| crystal | symmetry | case | theory | remark | result | experiment |
|---|---|---|---|---|---|---|
| CaZnF4 | Cmmm | (010) surface, 3.5 Å film | PBEsol | - | conduction band minimum below the vacuum level 2.92 eV | - |
| Pb3S2Se | P-3m1 | neutral Se vacancy, 36-atom cell | PBEsol | - | average outward displacement of the defect's nearest neighbors -0.109 Å; largest displacement of a host atom 0.110 Å | - |
| Ge5Si9 | C2 | neutral Ge vacancy (site 1 of 3), 28-atom cell | PBE | - | computed HOMO-LUMO gap 0.000 eV | - |
| monoclinic Ni3Sn4 (001) | C2/m, no. 12 | 14.9 Å film | LDA | - | mean density of states in a window of roughly ±0.2 eV centred on EF 0.539 states/eV per atom | - |
| 3R-AgNiO2 | R-3m | - | PBE | - | mean density of states in a window of roughly ±0.4 eV centred on EF 0.482 states/eV per atom; spin polarization near EF 71.00 %; maximum site-projected spin moment 0.736 Bohr magnetons | AgNiO2 (2H hexagonal, charge-ordered sqrt3 x sqrt3 cell, P6322): ordered moment 1.522 μB (for Ni, 4 K, neutron powder diffraction) |
| cubic cobalt(II) aluminate | Fd-3m, no. 227 | - | HSE06 | - | computed HOMO-LUMO gap 5.118 eV; maximum site-projected spin moment 2.680 Bohr magnetons | ordered moment 1.9 μB (spinel, for Co, 3 K, neutron powder diffraction) |
| tetragonal SrCa2F6 | I4/mmm, no. 139 | - | PET-MAD-S 1.6 (machine-learned potential) | - | volume 14.4 A^3/atom | - |
| monoclinic Sb4Se3Te3 | Pm, no. 6 | neutral vacancy on the Te sublattice (V_Te) (site 1 of 6), 40-atom cell, from the pure elements | PBE+D3(BJ) | - | ΔEf 1.39 eV | - |
| tetragonal Co2Cu2Al | I4/mmm, no. 139 | - | EAM (force field) | without LO-TO splitting | ω_max(Γ) 301 1/cm | - |
| orthorhombic AsSbSeTe2 | Imm2, no. 44 | - | PBEsol | - | mean density of states in a window of roughly ±0.4 eV centred on EF 0.567 states/eV per atom | - |
| trigonal Mg3SSe2 (11-20) | P3m1, no. 156 | 8.3 Å film | r2SCAN | - | avg. NN distance rNN 2.450 Å; film thickness (nucleus to nucleus) 6.631 Å; min. internuclear distance 2.355 Å | - |
| trigonal In2AlP3 | P3m1, no. 156 | neutral vacancy on the Al sublattice (V_Al), 24-atom cell | HSE06 | doubtful: the moment doesn't fit the electron count, so bands are partly filled on this k-mesh | computed widest DOS gap near the Fermi level EF 0.841 eV; computed HOMO-LUMO gap 0.000 eV; total spin magnetic moment of the cell 2 Bohr magnetons; maximum site-projected spin moment 0.278 Bohr magnetons | - |
| L12 TaIr3 | - | - | revTPSS | - | mean density of states in a window of roughly ±0.4 eV centred on EF 0.393 states/eV per atom | - |
| trigonal Mg2ZnO3 | P-3m1, no. 164 | neutral vacancy on the O sublattice (V_O) (next to 6 Mg), 24-atom cell | PBE | - | average outward displacement of the defect's nearest neighbors 0.016 Å; largest displacement of a host atom 0.017 Å | - |
| cubic Ca3PbF8 | Pm-3m, no. 221 | neutral antisite Pb on the Ca sublattice (Pb_Ca), 24-atom cell, from the pure elements | SevenNet-0 (machine-learned potential) | - | ΔEf 4.76 eV | - |
| monoclinic ZnGeCl6 | C2, no. 5 | two-dimensional crystal, 1 layer | HSE06@PBE | - | computed bandgap 4.05 eV | - |